Q: What does DFT (r2SCAN) give for K6Si2O7 (P21/c) (under 4 GPa pressure)?
A: The calculated band gap is 4.67 eV.

Task: estimate the revTPSS result for ordered Cd0.5Zn0.5Te (P-4m2) (-1% isotropic strain within the (001) plane).
Answer: hole mass (harmonic mean over directions) 0.192 m_e, energy relative to the unstrained cell 1.716 meV/atom and mean in-plane stress, positive in tension -0.485 GPa

Q: What does r2SCAN+D3(BJ) give for a freestanding sheet of AlI3 (both in-plane lattice constants changed by +1%)?
A: The electron affinity is 3.64 eV.

Task: estimate the PET-OMat-S (machine-learned potential) result for tetragonal ZrAl3 (under 5 GPa pressure).
Answer: volume 16.7 Å³ per atom
Experiment gives ZrAl3 (I4/mmm) at ambient pressure a volume of 17.34 Å³/atom (diffraction).

Q: What does DFT (PBEsol) give for AlTaCSi (R3m) (with the lattice vectors of HfTaCSi)?
A: The calculated band gap is 0.00 eV.

Task: estimate the DFT-LDA result for PtAuCuAl (Pmmm) (under 9 GPa pressure).
Answer: volume 13.4 Å³ per atom

Q: What does DFT (PBEsol) give for LaTiSi2 (Pmn21) (+1% isotropic strain within the (001) plane)?
A: The calculated band gap is 0.00 eV.

Q: What does PET-MAD-S 1.6 (machine-learned potential) give for δ-AuSn (P63/mmc) (uniaxial [11-20] strain of +1%) (remark: without LO-TO splitting)?
A: The highest zone-center phonon is 160 cm⁻¹.

Task: estimate the DFT (PBE) result for Lu2Si2O7 (C2/m) (+3% biaxial strain in the (001) plane, other dimensions held).
Answer: electron effective mass 0.45 electron masses

Q: What does HSE06@PBE give for ordered HfGe0.5Si0.5O4 (I-4) (+1.6% isotropic strain within the (001) plane)?
A: The calculated smallest direct gap is 6.430 eV.

Task: estimate the DFT (PBEsol) result for Cu2CoAl (P-3m1) (uniaxial [0001] strain of +0.75%).
Answer: calculated band gap 0.00 eV

Task: estimate the DFT-LDA result for PbGe3 (P3m1).
Answer: bulk modulus 57 GPa

Task: estimate the DFT (PBEsol) result for HfMoN2 (Pnnm).
Answer: longest distance from N to its first shell of neighbours 2.228 Å

Q: What does DFT (PBEsol) give for RhCuAl (Pmmm)?
A: The density is 6.878 g/cm³, the mean distance to the nearest neighbour is 2.423 Å, the lattice constant a is 2.687 Å, the lattice constant b is 4.150 Å, the lattice constant c is 12.56 Å and the mean distance from the Rh site to its 10 nearest neighbours is 2.635 Å.

Task: estimate the DFT (PBE) result for TiVO3 (R3c).
Answer: largest spin moment on one atom 1.810 μB

Q: What does GW (G₀W₀@PBE) give for RbAsF6 (R-3)?
A: The calculated smallest direct gap is 10.60 eV.